1. monoclinic Al1 Ga1 Ni2 Sn1 (No. 10): r²SCAN+rVV10 E_form -0.4 eV atom⁻¹
2. cubic Pb2ZrTiO6 (PZT 50/50) (No. 225): MACE-MPA-0+D3(BJ) (machine-learned potential) atomic volume 13 Å3/atom
3. tetragonal Al1 Co1 V1 (No. 107): PBEsol+DMFT largest long-lived d-shell local moment in the paramagnetic state 0.339 μ_B, max. instantaneous d moment 1.909 μ_B, mass enhancement m*/m 1.433
4. rhombohedral Hg2 Se1 Te4 Zn3 (No. 160): Stillinger-Weber (force field) bulk modulus B_0 49 GPa
5. monoclinic Hf1 N4 Ti2 V1 (No. 8): DFT (r2SCAN) magnetic moment per atom 0.0 μB per atom
6. hexagonal SiO2 (silica) (No. 182): DFT (r2SCAN) atomic volume 16 Å3/atom [experiment: SiO2 (P3221): volume 12.54 Å³/atom (diffraction)]
7. tetragonal Nd2CuO4 (neodymium cuprate) (No. 139): DFT (LDA) magnetic moment per atom 0.8 μB per atom
8. hexagonal Ag1 Cu7 (No. 187): DFT-PBEsol atomic volume 13 Å3/atom